Computed values

At the SevenNet-0+D3(BJ) (machine-learned potential) level, ScAlO3 [C2/m] shows an average volume per atom of 11.3 Å^3/atom. As measured, ScAlO3 (Pnma) has a volume of 9.30 Å³/atom (283 K, diffraction).
At the PET-MAD-S 1.6 (machine-learned potential) level, L12 Pt3Ga [Pm-3m] shows a K_0 of 214 GPa.
At the DFT (PBE) level, TiMoSi4 [F222] (+4.5% [001] uniaxial strain) shows a longest Ti bond length in the first coordination shell of 3.240 Å and an average strain perpendicular to the loading direction of -1.276 %.
According to MACE-MPA-0 (machine-learned potential), MgAu2P [Cmcm] (remark: doubtful: it relaxed to a cell whose proportions differ from the given one's by over 8%) has a Θ_D (elastic) of 170.8 K.
According to HSE06@PBE, ordered In0.5Ga0.5Se [R3m] has a calculated min. direct gap of 0.776 eV.
At the DFT (PBEsol) level, Y2AlN3 [P-3m1] (at 8 gigapascals) shows a calculated E_gap of 0.26 eV.
According to DFT (r2SCAN), ordered Hf0.5Ti0.5NbN2 [Pmm2] has a density of states N(E) averaged over approximately E_F ± 0.2 eV of 0.432 states/eV per atom.
At the DFT (PBEsol) level, ZrS2 [Pca2_1] shows a theoretical density of 4.423 g/cc, a mean nearest-neighbour distance of 2.514 Å, a lattice parameter a of 6.376 Å, a unit-cell parameter b of 6.014 Å, a cell parameter along the c axis of 6.084 Å and a d_min(Zr–any atom) of 2.469 Å. When ZrS2 (P-3m1) is measured, the density is 3.82 g/cm³ (pycnometry).
According to LAK, Ta2Nb2AsP3 [C2] (+2% uniaxial strain along [100]) (remark: doubtful) has a density of states N(E) averaged over approximately E_F ± 0.2 eV of 0.086 states/eV per atom.
At the DFT (PBEsol) level, In3GaAl2P6 [P3m1] ([11-20]–[0001] shear strain: +2.25%) shows an effective mass of electrons of 0.13 m_e.
At the DFT (PBE) level, an isolated sheet of SnPtSe4 (remark: without LO-TO splitting) shows a maximum zone-center phonon frequency (no LO-TO splitting) of 228 cm⁻¹.
According to DFT (PBEsol), La2PtGeO6 [R-3] has a density of states N(E) averaged over approximately E_F ± 0.2 eV of 0.448 states/eV per atom.
According to SevenNet-l3i5 (machine-learned potential), La2CH [R-3m] has an average volume per atom of 20.0 Å^3/atom.
At the PBEsol+D3(BJ) level, SnO [Pmn2_1] (-0.5% [001] uniaxial strain) (remark: doubtful: it relaxed to a cell whose proportions differ from the given one's by over 8%) shows a lowest q = 0 optical phonon frequency ν_opt (minus sign if imaginary) of 82.30 cm⁻¹.
At the SevenNet-0 (machine-learned potential) level, Zr4TiC2N3 [I4/mmm] shows an enthalpy of formation of -1.38 eV atom⁻¹.
At the WC level, tetrataenite (NiFe) shows a magnetic moment per atom of 1.63 μB per atom. Experimentally, NiFe (alloy, Fm-3m) has a saturation moment per atom of 1.64 μB (magnetic induction).
At the EAM (force field) level, PtAu [P-6m2] (-0.5% [0001] uniaxial strain) shows an average volume per atom of 16.1 Å^3/atom.
According to DFT (PBEsol), TiSiO4 [P2] ([100]–[001] shear strain: +3%) has a calculated E_gap of 4.00 eV.
At the rVV10 level, Ge2S3Se [P3m1] shows an average volume per atom of 21.0 Å^3/atom.
According to DFT (PBE), ordered BaZr0.5Ti0.5O3 [Amm2] (biaxial ε_∥ = +1%, (100) plane) has a longest Ba bond length in the first coordination shell of 3.201 Å and a (100) out-of-plane strain of -0.641 %.
At the DFT (LDA) level, SiGa [I-4m2] shows a theoretical density of 4.956 g/cc, a mean nearest-neighbour distance of 2.572 Å, a lattice parameter a of 4.970 Å, a cell parameter along the c axis of 2.653 Å and an average Ga-site bond length (6 nearest neighbors) of 2.599 Å.
At the DFT (PBE) level, Sc2BaSnO6 [R3] shows an enthalpy of formation of -2.79 eV atom⁻¹.
At the DFT (PBEsol) level, Ti5Nb2NiSi8 [Pm] (biaxial ε_∥ = -1%, (001) plane) shows a lattice parameter a of 4.864 Å, a unit-cell parameter b of 3.568 Å, a cell parameter along the c axis of 13.33 Å, a theoretical density of 5.112 g/cc, a mean nearest-neighbour distance of 2.418 Å and a d_min(Nb–first shell) of 2.495 Å.
At the r2SCAN+SOC level, BiTeCl [P6_3mc] shows an effective mass of electrons of 0.46 m_e. Experimentally, BiTeCl (P63mc) has an electron mass of 0.2 m_e (doped, in the basal plane, Shubnikov-de Haas oscillations).